With r2SCAN+rVV10, we obtain for CrF₃ [R3̄c] a local spin moment on Cr of 2.37 Bohr magnetons. In experiments on it, the ordered moment is 3 μB (rhombohedral VF3 type, for Cr, neutron diffraction).

With PBE0, we obtain for hcp Lu an elastic constant C33 of 123 GPa, an elastic constant C44 of 39.7 GPa and an elastic constant C66 of 34.6 GPa. Experimentally, it has a C33 of 80.86 GPa (hcp, single crystal, 300 K, adiabatic), a C44 of 26.79 GPa (single crystal, ultrasonic) and a C66 of 27.1 GPa (hcp, single crystal, 300.1 K).

With PBE0, we obtain for CeB₆ [Pm3̄m] a magnetic moment per atom of 0.1 μ_B/atom.

Calculations on inverse spinel MgIn₂S₄ [Imma] with optB88-vdW yield a polycrystalline shear modulus G of 25.6 GPa, a Young's modulus of a randomly oriented polycrystal of 68.3 GPa and an isotropic Poisson ratio ν of 0.331.

With r2SCANh, we obtain for NH₆AsO₄ [I4̄2d] (remark: of the electrons alone, at long wavelengths) an index of refraction (n) of 1.55 and a linear birefringence of 0.0823. As measured, it has a refractive index of 1.5217 (tetragonal, at 589 nm, along c).

With r2SCAN0, we obtain for LBO (LiB3O5) [Pna21] a computed smallest direct gap of 9.57 eV. When LiB3O5 (Pna21) is measured, the band gap is 7.75 eV (298 K, direct).

Calculations on Cr2AlC MAX phase [P63/mmc] with r²SCAN yield a unit cell dimension a of 2.853 Å and a unit-cell parameter c of 12.796 Å. As measured, Cr2AlC (P63/mmc) has a = 2.86, c = 12.82 Å (H phase).

Calculations on pyrochlore Y₂Ti₂O₇ [Fd3̄m] with r²SCAN yield an E_f of -3.6 eV/atom. In the lab, it shows a formation enthalpy of -3874 kJ/mol (298 K).

With revPBE+D3, we obtain for B1 NaBr a bulk elastic modulus of 23 GPa. Measurements on it find a bulk modulus of 19.6 GPa (single crystal, 298 K, from single-crystal elastic constants).

Calculations on Th3N4 [R-3m] with BEEF-vdW yield a unit cell dimension a of 3.884 Å and a unit-cell parameter c of 27.641 Å. When it is measured, a = 3.87, c = 27.39 Å (hexagonal).

Calculations on CaMn₂O₄ marokite with PBE+D3 yield a sound velocity, longitudinal of 6.53 km s⁻¹, a S-wave velocity VS of 3.82 km s⁻¹ and a Debye temp. of 563 K.

With PBE0, we obtain for chalcopyrite CuGaS₂ (geometry: r2SCAN) a computed smallest direct gap of 2.81 eV. When it is measured, the band gap is 2.53 eV.

With r2SCAN0, we obtain for rutile SnO₂ an elastic constant C33 of 490 GPa, an elastic constant C44 of 110 GPa and an elastic constant C66 of 223 GPa. Experimentally, it has a C33 of 449 GPa (single crystal, ultrasonic pulse superposition), a C44 of 103.7 GPa (single crystal) and a C66 of 207.4 GPa (single crystal).

With r2SCAN+rVV10, we obtain for Fe2P-type Pd₂Si a unit cell dimension a of 6.450 Å and a unit-cell parameter c of 3.490 Å. Measurements on Pd2Si (P-62m) find a = 6.496 Å (Fe2P type (C22), Pd-rich limit).

With GGA-PBEsol, we obtain for tetragonal ZnF₂ an E_f of -2.3 eV/atom. Measurements on it find a formation enthalpy of -764.4 kJ/mol (298 K, fluorine bomb calorimetry).

With PBE+D3, we obtain for body-centered cubic Li an average volume per atom of 18 Å3/atom. In experiments on it, the volume is 21.63 Å³/atom (293 K, diffraction).